How well do first-principles methods describe beta-TaON?

Band gap: calculated: DFT-HSE06 3.14 eV; WC 1.88 eV; LMBJ 3.21 eV; TPSS 1.97 eV; DFT-PBEsol 1.86 eV; TASK 2.79 eV; r²SCAN-L 2.11 eV; SG4 1.90 eV; r²SCANh 3.07 eV; PBE0@PBE 3.96 eV; DFT-PBE 1.92 eV; vdW-DF-C09 1.82 eV; mBJ 3.06 eV; DD-r²SCANH 3.24 eV | measured: 2.4 eV (powder, diffuse reflectance)
Highest zone-center phonon (calculated without LO-TO splitting): calculated: DFT-HSE06 857 cm⁻¹; CHGNet 0.3.0 (machine-learned potential) 690 cm⁻¹; SevenNet-0 (machine-learned potential) 729.6 cm⁻¹; DFT (LDA) 843.5 cm⁻¹; DFT-r2SCAN 845 cm⁻¹; PET-OMAD-S (machine-learned potential) 809.2 cm⁻¹; r²SCANh 860 cm⁻¹; DFT-PBE 808.5 cm⁻¹; DFT-PBEsol 827.5 cm⁻¹ | measured: 835 cm⁻¹ (powder, Raman at ambient conditions)
Direct gap: calculated: DFT-HSE06 3.37 eV; DFT-PBE 2.17 eV; GW (G0W0@r²SCAN) 3.24 eV; B3PW91 3.67 eV; DFT-PBEsol 2.10 eV; DFT-r2SCAN 2.58 eV; DFT (LDA) 2.06 eV; vdW-DF-C09 2.07 eV; mBJ 3.27 eV; r²SCAN+D4 2.58 eV; B3LYP 3.79 eV; LAK 2.78 eV; GLLB-SC 3.72 eV; AM05 2.08 eV | measured: 2.67 eV (smallest direct gap, powder, optical)
Volume: calculated: DFT-r2SCAN 10.67 Å³/atom; DFT-PBE 10.87 Å³/atom; DFT-HSE06 10.6 Å³/atom; r²SCAN+D3(BJ)-ATM+SOC 10.6 Å³/atom; MACE-MPA-0+D3(BJ) (machine-learned potential) 10.67 Å³/atom; PET-MAD-S 1.6 (machine-learned potential) 10.69 Å³/atom; PET-OMAD-S+D3(BJ) (machine-learned potential) 10.42 Å³/atom; MACE-MPA-0 (machine-learned potential) 10.87 Å³/atom; r²SCAN+D3(BJ)-ATM 10.62 Å³/atom; r²SCANh 10.6 Å³/atom; HSE06+D3 10.4 Å³/atom; DFT-PBEsol 10.57 Å³/atom; DFT (LDA) 10.43 Å³/atom; r²SCAN+SOC 10.65 Å³/atom | measured: 10.66 Å³/atom (diffraction); 10.76 Å³/atom (diffraction)